{"compound": "KAcO", "space_group": "P4/nmm", "method": "r2SCAN", "formation energy per atom [eV per atom]": -1.96}
{"compound": "Hf9Ta7N24", "space_group": "R-3", "method": "r2SCAN", "formation energy per atom [eV per atom]": -1.57}
{"compound": "La2Tl5Sn3", "space_group": "Cmmm, No. 65", "method": "r2SCAN", "bulk modulus K [GPa]": 45}
{"compound": "Zn3GeAs2S2", "space_group": "P-4m2, No. 115", "method": "r2SCAN", "atomic volume [Å³ per atom]": 21.1}
{"compound": "Ti6Ru6OsAl", "space_group": "C2/m", "system": "(111) surface", "method": "r2SCAN", "work function φ [eV]": 3.78}
{"compound": "BN (boron nitride)", "space_group": "P-62c, No. 190", "method": "r2SCAN+D4", "density ρ [g/cc]": 2.24, "formation energy with respect to competing phases [meV atom⁻¹]": 5, "observed": "BN (phase not stated): density = 2.2 g/cm³ (293 K)"}
{"compound": "Li4ZnTeO6", "space_group": "C2, No. 5", "method": "HSE06", "atomic volume [Å³ per atom]": 9.3}
{"compound": "GeTe2", "space_group": "P21/c", "method": "r2SCAN+D4", "atomic volume [Å³ per atom]": 34.5}
{"compound": "La4Ge3", "space_group": "I-43d", "system": "(411) surface", "method": "r2SCAN+rVV10", "surface energy [J/m2]": 1.23}
{"compound": "Li2Ba2AgAsTe2", "space_group": "P3m1", "method": "r2SCAN+rVV10", "density ρ [g/cc]": 5.13, "formation energy with respect to competing phases [meV atom⁻¹]": 64, "cohesive energy per atom [eV per atom]": 3.64}
{"compound": "ZnTa2O6", "space_group": "P-3", "method": "r2SCAN", "G [GPa]": 57, "elastic modulus [GPa]": 151}
{"compound": "Nb11WB12", "space_group": "Pm, No. 6", "method": "r2SCAN", "atomic volume [Å³ per atom]": 11.3}
{"compound": "Cu7Se4", "space_group": "I4_1/amd, No. 141", "method": "r2SCAN", "G [GPa]": 22, "elastic modulus [GPa]": 60}
{"compound": "TlY7N7", "space_group": "P4/mmm, No. 123", "method": "r2SCAN", "density ρ [g/cc]": 6.39, "formation energy with respect to competing phases [meV atom⁻¹]": 84, "cohesive energy per atom [eV per atom]": 6.04, "density of states at the Fermi energy [per eV per atom]": 0.05}
{"compound": "La2SnS5", "space_group": "Pbam, No. 55", "method": "HSE06", "calculated band gap [eV]": 0.57}
{"compound": "GeOF2", "space_group": "Pnma, No. 62", "method": "r2SCAN+rVV10", "formation energy per atom [eV per atom]": -2.27}
{"compound": "VFe3B4", "space_group": "Pmmn, No. 59", "method": "r2SCAN", "remark": "the magnetic order is undecided", "magnetic moment per atom [μ_B/atom]": 0.75}
{"compound": "BaCaS2", "space_group": "R-3m", "method": "r2SCAN", "formation energy per atom [eV per atom]": -2.39}
{"compound": "MgAl2Te4", "space_group": "Pna2_1, No. 33", "system": "start: r²SCAN", "method": "G0W0@r2SCAN", "smallest direct energy gap from single-shot GW with r²SCAN orbitals and eigenvalues [eV]": 3.07, "Eg,dir − Eg (G0W0 on r2SCAN) [eV]": 0.00}
{"compound": "Hf2CuSi2PSe", "space_group": "P4/nmm, No. 129", "method": "r2SCAN+rVV10", "density ρ [g/cc]": 8.58, "formation energy with respect to competing phases [meV atom⁻¹]": 13, "cohesive energy per atom [eV per atom]": 5.69, "density of states at the Fermi energy [per eV per atom]": 0.12}
{"compound": "kesterite copper zinc germanium sulfide", "space_group": "I-4, No. 82", "method": "HSE06", "calculated band gap [eV]": 1.91, "observed": "band gap = 2.25 eV (single crystal, spectroscopic ellipsometry at room temperature)"}
{"compound": "MnP-type iridium monosilicide", "method": "r2SCAN, from the Fermi surface", "mean plasma frequency [eV]": 3.83}
{"compound": "TlGaTi4O10", "space_group": "I4/m, No. 87", "method": "r2SCAN", "magnetic moment per atom [μ_B/atom]": 0.00}
{"compound": "Ba2Nb4O7", "space_group": "I4/mmm, No. 139", "method": "PBEsol", "atomic volume [Å³ per atom]": 14.2}